At the PBE+D3(BJ) level, AlAsBN (P-6m2, #187) (+1% uniaxial deformation along [11-20]) shows a strain energy E<sub>s</sub> of 1.562 meV per atom and a σ<sub>uniaxial</sub> (tensile > 0) of 3.510 GPa.
When unstrained NiSi (Pnma) is measured, the volume is 12.15 Å³/atom (diffraction). At the DFT (PBEsol) level, MnP-type NiSi ((001) in-plane biaxial strain of -1.5%) shows a volume per atom of 11.6 Å³/atom.
According to PW91, a freestanding sheet of BN (+0.8% equibiaxial in-plane strain) has a calculated VBM–CBM gap of 4.62 eV.
According to r2SCAN meta-GGA, CHfNZr (Cm, #8) has a volume per atom of 12.3 Å³/atom.
Experimentally, La2RhIn8 (P4/mmm) has a = 4.691, c = 12.3 Å (powder X-ray diffraction of In-flux-grown crystals). According to r2SCAN meta-GGA, intermetallic La<sub>2</sub>RhIn<sub>8</sub> (P4/mmm, #123) has a density of 7.763 g/cc, an average nearest-neighbor distance of 3.081 angstrom, an a-axis lattice constant of 4.726 angstrom, a c-axis length of 12.44 angstrom and a mean Rh-site bond distance (CN = 8) of 2.780 angstrom.
According to r2SCAN meta-GGA, W4NbC5 (I4/mmm) (remark: doubtful: it includes the strain energy of another functional's geometry) has an E<sub>form</sub> of 0.06 eV/atom.
At the DFT-LDA level, Li<sub>7</sub>Ag<sub>2</sub>N<sub>3</sub> (lithium silver nitride) (R-3m, #166) shows an E<sub>form</sub> of -0.38 eV/atom.
At the DFT (PBE) level, Nb3VCN3 (Pmm2) shows an a-axis lattice constant of 3.085 angstrom, a lattice constant b of 4.374 angstrom, a c-axis length of 6.209 angstrom, a density of 7.603 g/cc, an average nearest-neighbor distance of 2.136 angstrom and a minimum distance from Nb to its nearest neighbors of 2.149 angstrom.
According to DFT (PBE), BCa<sub>3</sub>O<sub>3</sub>P (P6<sub>3</sub>/mmc, #194) has a volume per atom of 16.9 Å³/atom.
At the PBE+D3(BJ) level, SSe<sub>7</sub>Sn<sub>2</sub>W<sub>2</sub> (Pm, #6) shows a volume per atom of 25.0 Å³/atom.
At the DFT (PBE) level, SeTeV (P-6m2, #187) (remark: doubtful: it includes the strain energy of another functional's geometry) shows an E<sub>form</sub> of -0.44 eV/atom.
At the rev-vdW-DF2 level, Mg<sub>2</sub>STe (Cm, #8) shows a calculated minimum vertical band gap of 2.512 eV.
At the PBE+D3(BJ) level, Sn<sub>2</sub>ZnO<sub>3</sub> (tin zinc oxide) (Cmm2, #35) shows a volume per atom of 17.1 Å³/atom.
According to DFT (PBE), GeO<sub>4</sub>Sn (Cmmm, #65) (+0.75% uniaxial deformation along [010]) has a strain energy E<sub>s</sub> of 0.572 meV per atom and a σ<sub>uniaxial</sub> (tensile > 0) of 2.616 GPa.
In the lab, MgTiO3 (R-3) shows a bulk modulus of 161 GPa (single crystal, high-pressure single-crystal X-ray diffraction). According to DFT (PBE), LiNbO3-type MgTiO3 (R3c) has a B<sub>0</sub> of 156 GPa.
At the DFT (PBEsol) level, a freestanding sheet of WTe<sub>2</sub> (tungsten telluride) shows an E<sub>vac</sub> − E<sub>CBM</sub> of 3.54 eV.